r2SCAN meta-GGA run on tetragonal AuCuIn2Se4 (I-4, No. 82) finished: formation energy = -0.47 eV/atom
DFT-LDA run on chalcopyrite MgSiN2 finished: calculated lowest direct band-gap energy E_dir = 3.578 eV; vs experiment: MgSiN2 (Pna21): smallest direct gap 6.35 eV (film, optical transmittance)
PET-OMat-S (machine-learned potential) run on La2Ru4ZnSi3 (P-4m2) finished: cell volume per atom = 17.9 Å³/atom
DFT (PBEsol) run on Rb2AsF5 (I4mm) (remark: doubtful) finished: hole conductivity effective mass (directional harmonic mean) = 6.370 m_0
MS0 run on orthorhombic Ca2SiGeO6 (Pmc21, No. 26) finished: conduction-band effective mass = 0.47 m_0
r2SCAN meta-GGA run on tetragonal CsRbCa2Sb2 (P4mm, No. 99) finished: cell volume per atom = 42.7 Å³/atom
DFT (PBEsol) run on trigonal CdZn5Se6 (P3m1, No. 156) (remark: doubtful) finished: direction-averaged optical dielectric constant = 7.407, long-wavelength refractive index n_∞ averaged over polarisation directions = 2.722
AM05 run on primitive-mixed CuAu Cu2ZnSnS4 finished: cell volume per atom = 19.9 Å³/atom; vs experiment: Cu2ZnSnS4 (I-4): volume 20.02 Å³/atom (293 K, diffraction)
PET-OMAD-S (machine-learned potential) run on Ca3YLu2Rh6 (Cmmm) finished: cell volume per atom = 18.9 Å³/atom
DFT (PBEsol) run on trigonal CaCu2Se2 (P-3m1, No. 164) finished: lowest q = 0 optical phonon frequency ν_opt (minus sign if imaginary) = 50.48 1/cm
DFT (PBEsol) run on cubic Au3Cd (Pm-3m, No. 221) finished: formation energy = -0.14 eV/atom
DFT (PBEsol) run on cubic CdAl2 (Fm-3m, No. 225) finished: bulk modulus K = 62 GPa